Q: What does GAM give for Fe1 Hg1 [P4/mmm] (remark: not the ground state; doubtful)?
A: The volume is 18.1 Å³ per atom.

Q: What does PET-OMat-S (machine-learned potential) give for Pd1 Ru1 Zr4 [P4/mmm]?
A: The volume is 19.7 Å³ per atom.

Task: estimate the DFT (PBEsol) result for AgZn5 [Cmmm].
Answer: volume 14.4 Å³ per atom

Q: What does MACE-MPA-0 (machine-learned potential) give for Hg3 N4 W1 [I-42m] (uniaxial strain ∥ [001]: -2%)?
A: The volume is 16.5 Å³ per atom.

Task: estimate the DFT (PBEsol) result for YSc2Al2N5 [R3m].
Answer: volume 10.7 Å³ per atom

Task: estimate the PET-OMAD-S (machine-learned potential) result for Sb7O5F11 [C2] (at 7.5 GPa).
Answer: volume 12.8 Å³ per atom

Task: estimate the r2SCAN+D3(BJ) result for C4Cl3CoO4Sn [R3].
Answer: volume 19.8 Å³ per atom

Task: estimate the PET-OMat-S (machine-learned potential) result for Co1 Ru3 Si5 W1 [P4mm] ((001) biaxial strain, ε = -2.4%).
Answer: volume 12.3 Å³ per atom

Q: What does r2SCAN meta-GGA give for Ce1 Co1 Si2 [Cmcm]?
A: The volume is 16.6 Å³ per atom.

Q: What does r2SCAN+SOC give for LaCoIr [Imma]?
A: The volume is 17.4 Å³ per atom.

Task: estimate the MACE-MPA-0 (machine-learned potential) result for CoPtF6 [R-3].
Answer: volume 13.7 Å³ per atom
When it is measured, the volume is 12.46 Å³/atom (diffraction).

Task: estimate the PET-MAD-S 1.6 (machine-learned potential) result for ordered AlP0.4As0.6 [I-4m2] (pressure: 2 GPa).
Answer: volume 21.4 Å³ per atom

Task: estimate the DFT (PBEsol) result for TiRhCoSn [R3m].
Answer: volume 14.6 Å³ per atom

Q: What does r2SCAN meta-GGA give for BeAg2F4 [I-42m]?
A: The volume is 13.7 Å³ per atom.

Q: What does OFR2 give for Au3 V1 [Pm-3m]?
A: The volume is 16.7 Å³ per atom.

Task: estimate the HSE06 hybrid DFT result for ordered MgMnS1.5Se0.5 [R3m] (remark: not the ground state).
Answer: volume 23.5 Å³ per atom

Q: What does HSE06 hybrid DFT give for Br2 O4 Pb2 Sn1 Te1 [Amm2]?
A: The volume is 20.5 Å³ per atom.

Q: What does HSE06 hybrid DFT give for W2Co3PtNi2 [Pmm2] (-1.5% uniaxial strain along [001])?
A: The volume is 11.9 Å³ per atom.

Q: What does DFT (PBEsol) give for Nb4 W5 [I4/mmm] (uniaxial strain ∥ [110]: +1.2%)?
A: The volume is 16.4 Å³ per atom.

Task: estimate the r2SCAN+D3(BJ) result for SeO2Cl2 [Fdd2].
Answer: volume 22.4 Å³ per atom

Task: estimate the r2SCAN meta-GGA result for O6 Pb3 Sc2 [I4/mmm].
Answer: volume 15.5 Å³ per atom

Task: estimate the r2SCAN meta-GGA result for Mg2GaAl3O8 [R3m] (-1.2% biaxial strain in the (10-10) plane).
Answer: volume 9.4 Å³ per atom

Q: What does r2SCAN meta-GGA give for LiOsF6 [R-3] (remark: doubtful: two programs disagree under PBEsol)?
A: The volume is 12.2 Å³ per atom.

Task: estimate the DFT (PBEsol) result for Ag3 Au1 Cd8 Ti4 [I4/mmm].
Answer: volume 18.4 Å³ per atom

Q: What does EAM (force field) give for Cu2 Ni1 Ta1 Ti1 [P4/nmm] (remark: doubtful: it relaxed to a cell whose proportions differ from the given one's by over 8%)?
A: The volume is 14.1 Å³ per atom.

Q: What does r2SCAN meta-GGA give for HfTiV2N4 [Pmm2] (+0.8% uniaxial strain along [001])?
A: The volume is 9.8 Å³ per atom.

Task: estimate the PET-OMat-S (machine-learned potential) result for Al5 Cu3 Ru1 [I-4m2].
Answer: volume 15.7 Å³ per atom

Q: What does MACE-MPA-0+D3(BJ) (machine-learned potential) give for CH7N3O3 [P21/c] (remark: doubtful: it relaxed to a cell whose proportions differ from the given one's by over 8%)?
A: The volume is 8.9 Å³ per atom.

Q: What does SOGGA give for Zr2PdSi2 [Immm]?
A: The volume is 16.5 Å³ per atom.

Q: What does r2SCAN meta-GGA give for Pd1 Sn1 [Pnma]?
A: The volume is 19.5 Å³ per atom.
Experiment gives it a volume of 18.74 Å³/atom (diffraction).

Q: What does r2SCAN meta-GGA give for Al2 Au2 C3 [R3m]?
A: The volume is 13.4 Å³ per atom.

Task: estimate the DFT (PBEsol) result for Al2 Hf1 N5 Ti2 [R-3m].
Answer: volume 9.4 Å³ per atom